First-principles data

When tetragonal Ni3Pd3CoV (No. 115) is calculated with PBEsol, the a is 3.679 Å, the c-axis length is 7.313 Å, the ρ is 10.16 g/cm^3, the mean NN distance is 2.559 Å and the average distance from Co to its 12 nearest neighbors is 2.565 Å.

We ran r²SCAN+D3(BJ) on a two-dimensional (2D) nanosheet of rhombohedral Ga2TeSe (No. 160) (1 monolayer) (remark: doubtful) and found that its VBM depth below vacuum is 5.34 eV.

We ran r²SCAN on a thin film exposing the (010) face of Al3Cu2 (approx. thickness: 9 Å, orientation: {331} (parent cubic basis), substitution: In for outermost Al) and found that its density of states N(E) averaged over approximately E_F ± 0.2 eV is 0.330 states/eV per atom.

We ran PBE+D3 on monoclinic gallium(III) oxide(100) (t_film = 17.9 Å) and found that its VBM depth below vacuum is 7.02 eV.

We ran r²SCAN on hexagonal CuBa(10-10) (No. 194) (t_film = 11.6 Å) and found that its work function is 2.64 eV. Experiment gives CuBa (P63/mmc) a work function of 2.5 eV.

We ran PBEsol on the (11-20) surface of ThCd2 (P6/mmm) (7.5 Å film) and found that its work function is 4.03 eV.

When a neutral sulfur-on-selenium antisite (site 1 of 5) in triclinic Sn2Zr2S3Se5 (No. 1) (simulation box of 24 atoms) is calculated with PBE+D3(BJ), the avg. 1NN radial relaxation around the defect (+ outward, − inward) is -0.019 Å and the maximum host-atom displacement is 0.031 Å.

When CaMgCo4S8 (F-43m) is calculated with SCAN, the directional harmonic mean hole mass ⟨1/m_h*⟩⁻¹ is 5.064 m0 and the mixing enthalpy with respect to Fd-3m MgCo2S4 and Fd-3m CaCo2S4 is 8.802 meV/atom.

We ran LAK on zinc blende boron phosphide(110) (t_film = 9.6 Å) and found that its VBM depth below vacuum is 5.90 eV.

We ran PBEsol+D3(BJ) on hexagonal Sr2KAsI2(11-20) (No. 187) (t_film = 6.7 Å) (remark: doubtful: it includes the strain energy of another functional's geometry) and found that its surface energy per unit area is 0.69 J m-2.

We ran HSE06@PBE on monoclinic AlGa4As5(010) (No. 8) (t_film = 6.1 Å) and found that its calculated bandgap is 0.92 eV. In experiments on Al0.2Ga0.8As (alloy, F-43m), the band gap is 1.76 eV (film, low temperature, -400 mV bias, photocurrent onset).

We ran PBEsol on tetragonal FeMnVTi (No. 99) and found that its lowest Γ-point phonon frequency excluding acoustic modes (imaginary reported as negative) is 156.2 1/cm.

We ran PBEsol on the (11-20) surface of MoRu (P-6m2) (5.5 Å film) and found that its surface energy per unit area is 3.03 J m-2.

We ran PBEsol on the (100) surface of OsS2 (Pnnm) (4.5 Å film) and found that its work function is 5.04 eV.

We ran LDA on hexagonal SnGe(10-10) (No. 194) (t_film = 17.8 Å) (remark: doubtful) and found that its density of states N(E) averaged over approximately E_F ± 0.2 eV is 0.451 states/eV per atom.

We ran PBE on cubic AlB3P4 (No. 215) and found that its mixing enthalpy with respect to F-43m AlP and F-43m BP is 258.1 meV/atom.